W4SSe7 (P3m1) by PBE+D3(BJ) -> D_calc 9.348 g/cm^3, mean nearest-neighbour distance 2.515 Å, lattice constant a 3.264 Å, unit-cell edge length c 25.42 Å, average distance from the W site to its 6 nearest neighbors 2.520 Å
MoSnSe2Te2 (P-6m2) by PBE+D3(BJ) -> D_calc 7.238 g/cm^3, mean nearest-neighbour distance 2.910 Å, lattice constant a 3.315 Å, unit-cell edge length c 15.13 Å, average distance from the Sn site to its 6 nearest neighbors 3.282 Å
Fe2NiSi (F-43m) by DFT (PBEsol) -> D_calc 7.645 g/cm^3, mean nearest-neighbour distance 2.410 Å, lattice constant a 5.566 Å, average distance from the Fe site to its 12 nearest neighbors 2.534 Å [experiment: a = 5.671 Å (inverse Heusler, Hg2CuTi type, XRD refinement)]
MgGdFe4 (F-43m) by DFT (PBEsol) (remark: not the ground state) -> D_calc 7.825 g/cm^3, mean nearest-neighbour distance 2.615 Å, lattice constant a 7.005 Å, average distance from the Fe site to its 6 nearest neighbors 2.477 Å
Zn3CdO2Te2 (P-4m2) by DFT (PBE) -> D_calc 6.007 g/cm^3, mean nearest-neighbour distance 2.334 Å, lattice constant a 3.983 Å, unit-cell edge length c 10.38 Å, average distance from the O site to its 4 nearest neighbors 2.135 Å
L10 FeNi (P4/mmm) by DFT (PBEsol) -> D_calc 8.816 g/cm^3, mean nearest-neighbour distance 2.474 Å, lattice constant a 2.474 Å, unit-cell edge length c 3.526 Å, average distance from the Ni site to its 12 nearest neighbors 2.480 Å [experiment: a = 2.533, c = 3.582 Å (tetrataenite, X-ray diffraction); FeNi (tetrataenite, P4/mmm): density 8.275 g/cm³ (calculated from cell)]
Ba2NF (P-3m1) by r2SCAN meta-GGA -> D_calc 5.760 g/cm^3, mean nearest-neighbour distance 2.765 Å, lattice constant a 3.868 Å, unit-cell edge length c 6.845 Å, average distance from the Ba site to its 6 nearest neighbors 2.817 Å
rhombohedral Ni3Se2 (R32) by DFT (PBEsol) -> D_calc 7.633 g/cm^3, mean nearest-neighbour distance 2.339 Å, lattice constant a 5.944 Å, unit-cell edge length c 7.126 Å, average distance from the Se site to its 6 nearest neighbors 2.353 Å [experiment: density 7.287 g/cm³ (rhombohedral, X-ray density), a = 6.029 Å (α, heazlewoodite type, X-ray diffraction)]
pyrite copper disulphide, initialized in the P21 phase by PBE+D3(BJ) -> D_calc 4.512 g/cm^3, mean nearest-neighbour distance 2.158 Å, lattice constant a 5.728 Å, shortest Cu nearest-neighbor distance 2.425 Å [experiment: density 4.24 g/cm³ (pyrite type), a = 5.789 Å (diffraction)]
ZrS2 (Fm-3m) by r2SCAN meta-GGA -> D_calc 4.216 g/cm^3, mean nearest-neighbour distance 2.708 Å, lattice constant a 6.255 Å, shortest Zr nearest-neighbor distance 2.708 Å [experiment: ZrS2 (P-3m1): density 3.82 g/cm³ (pycnometry)]
NbTa2MnO8 (Imm2) by DFT (PBEsol) (remark: not the ground state) -> D_calc 7.645 g/cm^3, mean nearest-neighbour distance 1.985 Å, lattice constant a 6.705 Å, lattice parameter b 6.717 Å, unit-cell edge length c 6.151 Å, average distance from the Mn site to its 6 nearest neighbors 2.093 Å
α-trilithium antimonide by DFT (PBEsol) -> D_calc 3.071 g/cm^3, mean nearest-neighbour distance 2.681 Å, lattice constant a 4.643 Å, unit-cell edge length c 8.258 Å, average distance from the Sb site to its 11 nearest neighbors 2.873 Å [experiment: density 2.98 g/cm³ (α, from unit cell), a = 4.7, c = 8.31 Å (Na3As type)]
D019 GaTi3 by DFT (PBEsol) -> D_calc 5.629 g/cm^3, mean nearest-neighbour distance 2.764 Å, lattice constant a 5.625 Å, unit-cell edge length c 4.593 Å, average distance from the Ga site to its 12 nearest neighbors 2.803 Å [experiment: a = 5.76 Å (D0_19 (Ni3Sn type))]
WSiC2 (Pm) by r2SCAN meta-GGA -> D_calc 8.398 g/cm^3, mean nearest-neighbour distance 1.909 Å, lattice constant a 5.565 Å, lattice parameter b 3.105 Å, unit-cell edge length c 13.50 Å, β (conventional cell) 91.05 °
α-quartz GeO2 (P3221) by DFT (PBE) -> D_calc 4.031 g/cm^3, mean nearest-neighbour distance 1.766 Å, lattice constant a 5.088 Å, unit-cell edge length c 5.766 Å, average distance from the Ge site to its 4 nearest neighbors 1.768 Å [experiment: density 4.25 g/cm³ (hexagonal, 298 K), a = 4.987, c = 5.652 Å (α-quartz type, 299 K)]
ferrite (elemental iron), (001)-plane biaxial strain: -1.5% by DFT (PBE) -> D_calc 8.309 g/cm^3, mean nearest-neighbour distance 2.439 Å, shortest bond length from Fe to its first coordination sphere 2.439 Å, longest Fe–neighbour distance in the first coordination sphere 2.439 Å, strain perpendicular to the (001) plane 1.646 % [experiment: unstrained Fe (α bcc, Im-3m): density 7.9 g/cm³]
TaVO5 (Pm), at 12 GPa by DFT-LDA -> D_calc 6.997 g/cm^3, average distance from the V site to its 6 nearest neighbors 1.837 Å
Rb8SnGeS8 (F-43m), +0.5% uniaxial strain along [001] by DFT (PBEsol) -> D_calc 3.225 g/cm^3, mean nearest-neighbour distance 2.754 Å, shortest bond length from Sn to its first coordination sphere 2.406 Å, longest Sn–neighbour distance in the first coordination sphere 2.406 Å, average transverse strain -0.108 %
magnesite (MgCO3) (R-3c) by DFT (PBEsol) -> D_calc 3.006 g/cm^3, mean nearest-neighbour distance 1.451 Å, lattice constant a 4.648 Å, unit-cell edge length c 14.93 Å, average distance from the C site to its 6 nearest neighbors 2.123 Å [experiment: density 3 g/cm³ (magnesite, specific gravity), a = 4.633, c = 15.016 Å (magnesite, synthetic)]
Hf3NbO8 (C222) by DFT (PBEsol) -> D_calc 7.717 g/cm^3, mean nearest-neighbour distance 2.037 Å, lattice constant a 5.627 Å, lattice parameter b 10.29 Å, unit-cell edge length c 5.624 Å, average distance from the Hf site to its 6 nearest neighbors 2.071 Å
Pt3Ni3As2 (P-4m2) by DFT (PBEsol) -> D_calc 14.10 g/cm^3, mean nearest-neighbour distance 2.565 Å, lattice constant a 3.720 Å, unit-cell edge length c 7.754 Å, average distance from the As site to its 12 nearest neighbors 2.670 Å
Hf3Se4Te2 (P-3m1) by rev-vdW-DF2 -> D_calc 7.692 g/cm^3, mean nearest-neighbour distance 2.719 Å, lattice constant a 3.795 Å, unit-cell edge length c 19.16 Å, average distance from the Hf site to its 6 nearest neighbors 2.745 Å
BAl2N3 (I-4m2) by DFT (PBEsol) -> D_calc 3.343 g/cm^3, mean nearest-neighbour distance 1.764 Å, lattice constant a 2.890 Å, unit-cell edge length c 12.70 Å, average distance from the B site to its 4 nearest neighbors 1.675 Å
VZrCa2S6 (P-3m1) by DFT (PBE) -> D_calc 3.037 g/cm^3, mean nearest-neighbour distance 2.503 Å, lattice constant a 6.615 Å, unit-cell edge length c 5.984 Å, average distance from the Ca site to its 9 nearest neighbors 3.195 Å
rock-salt vanadium mononitride by DFT (PBEsol) -> D_calc 6.371 g/cm^3, mean nearest-neighbour distance 2.038 Å, lattice constant a 4.076 Å, average distance from the V site to its 6 nearest neighbors 2.038 Å [experiment: density 6.04 g/cm³ (B1 rock-salt, directly measured, not X-ray), a = 4.13 Å (B1 (rock-salt), approximate composition)]
Nd2O2Te (neodymium oxytelluride) (P-3m1) by DFT (PBEsol) -> D_calc 7.413 g/cm^3, mean nearest-neighbour distance 2.487 Å, lattice constant a 3.961 Å, unit-cell edge length c 7.388 Å, average distance from the Te site to its 6 nearest neighbors 3.213 Å
NiPtCo2 (Pmmm) by r2SCAN meta-GGA -> D_calc 12.78 g/cm^3, mean nearest-neighbour distance 2.448 Å, lattice constant a 2.593 Å, lattice parameter b 3.643 Å, unit-cell edge length c 5.110 Å, average distance from the Co site to its 12 nearest neighbors 2.576 Å
thiospinel FeRh4CuS8 by DFT (PBEsol) -> D_calc 5.715 g/cm^3, mean nearest-neighbour distance 2.267 Å, lattice constant a 9.709 Å, average distance from the Rh site to its 6 nearest neighbors 2.350 Å
SnCd6Se7 (I4/mmm) by DFT (PBE) -> D_calc 6.610 g/cm^3, mean nearest-neighbour distance 2.845 Å, lattice constant a 4.090 Å, unit-cell edge length c 40.42 Å, average distance from the Cd site to its 6 nearest neighbors 2.888 Å
Al2GaIn3N6 (P3m1) by DFT (PBEsol) -> D_calc 5.836 g/cm^3, mean nearest-neighbour distance 1.993 Å, lattice constant a 3.318 Å, unit-cell edge length c 16.48 Å, average distance from the N site to its 4 nearest neighbors 2.045 Å
GaRbO2 (Fd-3m), (001)-plane biaxial strain: +1% by DFT (PBEsol) -> D_calc 4.243 g/cm^3, mean nearest-neighbour distance 2.215 Å, shortest bond length from Rb to its first coordination sphere 3.425 Å, longest Rb–neighbour distance in the first coordination sphere 3.624 Å
Sn4S2SeTe (Pmmm) by DFT (PBEsol) -> D_calc 5.896 g/cm^3, mean nearest-neighbour distance 2.940 Å, lattice constant a 4.196 Å, lattice parameter b 5.960 Å, unit-cell edge length c 8.395 Å, average distance from the Sn site to its 6 nearest neighbors 2.972 Å